Task: estimate the optB88-vdW result for Ba3HfTi2O9 in P4/mmm (remark: doubtful).
Answer: hole mass (harmonic mean over directions) 1.232 m_e

Q: What does PBE give for sodium lithium tantalum oxide (NaLiTa₂O₄) in P3̄m1 (+0.8% biaxial strain in the (0001) plane)?
A: The lattice constant a is 2.965 Å, the lattice constant c is 11.13 Å, the density is 8.936 g/cm³, the mean distance to the nearest neighbour is 2.182 Å, the shortest distance from Ta to its first shell of neighbours is 2.164 Å and the longest distance from Ta to its first shell of neighbours is 2.168 Å.

Task: estimate the r²SCAN result for yttrium aluminum oxide (YAlO₃) in R32 (+1.2% uniaxial strain along [1-100]).
Answer: lowest optical phonon at the zone centre (negative if imaginary) 122.3 cm⁻¹

Q: What does PET-OMat-S (machine-learned potential) give for the Ti-Ta-Al compound TiTaAl₆ in P4/mmm?
A: The lowest optical phonon at the zone centre (negative if imaginary) is 130.1 cm⁻¹.

Task: estimate the PBEsol result for Si2CGe in P3m1.
Answer: density of states within about 0.2 eV of the Fermi level 0.256 states/eV per atom and mean Fermi velocity 5.516 10⁵ m/s

Task: estimate the PBEsol result for K₄Cl₃Br in R3̄m (+1% biaxial strain in the (0001) plane).
Answer: electron effective mass 0.42 m_e

Task: estimate the MACE-MPA-0 (machine-learned potential) result for scandium zinc gold carbide (ScZnAuC₂) in P4̄m2 (remark: without LO-TO splitting).
Answer: highest zone-center phonon 406 cm-1

Q: What does PBEsol give for beryllium zinc hydride (Be₂ZnH₆) in C222?
A: The volume is 10 Å³/atom.

Q: What does PBEsol give for Sc2InN3 in Immm?
A: The bulk modulus is 200 GPa.

Task: estimate the PBE result for Li2VSe2 in P-4m2.
Answer: density of states within about 0.2 eV of the Fermi level 0.424 states/eV per atom, spin polarisation near the Fermi level 98.92 % and largest spin moment on one atom 2.518 μB

Q: What does r²SCAN give for K2NaAlF6 in Fm-3m (+1% biaxial strain in the (111) plane)?
A: The volume is 13 Å³/atom.
In experiments on unstrained K2NaAlF6 (Fm-3m), the volume is 13.36 Å³/atom (diffraction).

Q: What does PBEsol give for tetragonal PbTiO₃ (+1.2% biaxial strain in the (100) plane)?
A: The static dielectric constant is 76.
Measurements on unstrained PbTiO3 (perovskite, P4mm) find a static permittivity of 200 (approximate value).

Task: estimate the PBE+U result for KCoGeO4 in Pna21.
Answer: magnetic moment 0.0 μB/atom

Q: What does PBEsol+U give for LiNiO6Cl in P312?
A: The volume is 9 Å³/atom.

Q: What does PBE+U give for sodium strontium nickel oxide (NaSrNiO₃) in Cmce?
A: The largest spin moment on one atom is 1.980 μB.

Q: What does HSE06@PBE give for potassium lithium bismuth oxide (KLiBi₂O₆) in R3 (on the lattice of KLiNb2O6)?
A: The computed band gap is 1.3 eV.

Task: estimate the WC result for a sheet of HfZrS2Se2 (+1% biaxial strain in its plane).
Answer: computed band gap 0.8 eV

Task: estimate the r²SCAN result for lithium chromium niobium oxide (LiCrNbO₄) in P4₃22.
Answer: density of states within about 0.4 eV of the Fermi level 0.196 states/eV per atom, spin polarisation near the Fermi level 66.17 % and largest spin moment on one atom 2.675 μB

Task: estimate the PBEsol result for strontium zirconium oxide (SrZrO₃) in R3m.
Answer: electron effective mass 0.66 m_e

Task: estimate the PBE result for beryllium silver oxide (BeAg₄O₆) in R3̄m.
Answer: volume 15 Å³/atom

Q: What does PBE give for BaSrHfTiO₆ in F4̄3m?
A: The lattice constant a is 8.155 Å, the density is 6.703 g/cm³ and the mean distance to the nearest neighbour is 2.179 Å.

Q: What does PET-MAD-S 1.6 (machine-learned potential) give for potassium tantalum niobium oxide (K₂TaNbO₆) in P4mm (+0.75% uniaxial strain along [100])?
A: The energy relative to the unstrained cell is 0.672 meV/atom and the uniaxial stress, positive in tension is 2.204 GPa.

Q: What does PBEsol give for the Fe-Ga compound Fe₂Ga in Cmmm (at 3 GPa)?
A: The magnetic moment is 0.0 μB/atom.

Q: What does PBE give for an isolated sheet of SnPt₂SSe₅ (+0.5% uniaxial strain in its plane, at right angles to a shortest lattice vector)?
A: The lattice constant a is 3.752 Å, the lattice constant b is 19.52 Å, the mean distance to the nearest neighbour is 2.514 Å, the height between the outermost atoms is 3.024 Å, the shortest distance from S to its first shell of neighbours is 2.412 Å and the longest distance from S to its first shell of neighbours is 2.446 Å.